{"formula": "B1 strontium selenide", "xc": "PET-OMAD-S (machine-learned potential)", "volume [Å³ per atom]": 29.7, "expt.": "volume 30.23 Å³/atom (diffraction)"}
{"formula": "Li3PSe3S", "sg": "Cm", "xc": "DFT-LDA", "mean electronic relative permittivity": 5.381, "long-wavelength refractive index (mean over directions)": 2.320}
{"formula": "L12 CuAu3", "case": "(111)-oriented surface, 4.6 Å thin film", "xc": "EAM (force field)", "surface energy [J/m²]": 1.28}
{"formula": "Ga3TeSeS", "case": "sheet", "xc": "DFT (PBE)", "electron affinity [eV]": 4.00}
{"formula": "lanthanum bismuth antimonide La4BiSb", "sg": "I4mm", "xc": "DFT (PBE)", "lattice constant a [Å]": 4.686, "lattice constant c [Å]": 18.41}
{"formula": "GeSSe", "case": "Cl on the S site in a sheet, 1 in every 12 substituted", "xc": "DFT (PBE)", "remark": "doubtful: it includes the strain energy of another functional's geometry", "substitution energy [eV]": -1.19}
{"formula": "ordered Mg0.5Zn0.5O", "sg": "Pmc21", "case": "(010)-oriented surface, 5.6 Å thin film", "xc": "DFT-LDA", "electron affinity [eV]": 3.41}
{"formula": "Cu2ScN2Cl", "sg": "P-6m2", "case": "Sr on the Sc site, 1 in every 4 substituted", "xc": "r2SCAN meta-GGA", "lattice constant a [Å]": 3.229, "lattice constant c [Å]": 8.880, "mean distance from the doped site to its 6 nearest neighbours [Å]": 2.463, "change in volume per atom [%]": 3.905}
{"formula": "cristobalite-type germanium dioxide", "sg": "P41212", "xc": "DFT (PBE)", "density [g/cm³]": 3.670, "mean distance to the nearest neighbour [Å]": 1.766, "lattice constant a [Å]": 5.094, "lattice constant c [Å]": 7.299, "mean distance from Ge to its 4 nearest neighbours [Å]": 1.768, "expt.": "a = 4.99, c = 7.06 Å (α-cristobalite type); GeO2 (amorphous): density 3.64 g/cm³"}
{"formula": "gallium aluminum antimonide Ga2AlSb3", "sg": "Imm2", "xc": "DFT (PBEsol)", "volume [Å³ per atom]": 28.7}
{"formula": "MgCd2Zn3O6", "sg": "P3m1", "xc": "HSE06 hybrid DFT", "calculated widest gap near the Fermi level [eV]": 1.740, "calculated gap between filled and empty levels [eV]": 1.740}
{"formula": "AlNb2C MAX phase", "sg": "P63/mmc", "case": "neutral Nb self-interstitial, 32-atom supercell", "xc": "DFT (PBE)", "largest shift of a host atom [Å]": 1.771}
{"formula": "HfO2", "sg": "Pca21", "case": "(100) surface, 5.3 Å film", "xc": "HSE06@PBE", "calculated band gap [eV]": 5.88, "expt.": "bulk HfO2 (phase not stated): band gap 5.5 eV"}
{"formula": "Ca4PAsI2", "sg": "C2/m", "xc": "DFT (PBE)", "volume [Å³ per atom]": 30.8}
{"formula": "ruthenium (Ru)", "case": "(0001)-oriented surface, 12.7 Å thin film", "xc": "WC", "work function [eV]": 5.33, "expt.": "work function 5.52 eV (single crystal, (0001) face, photoemission)"}
{"formula": "CuCr2S4", "sg": "I41/amd", "case": "neutral Cu vacancy, 28-atom cell, from the pure elements", "xc": "SevenNet-l3i5 (machine-learned potential)", "formation energy [eV]": 1.33}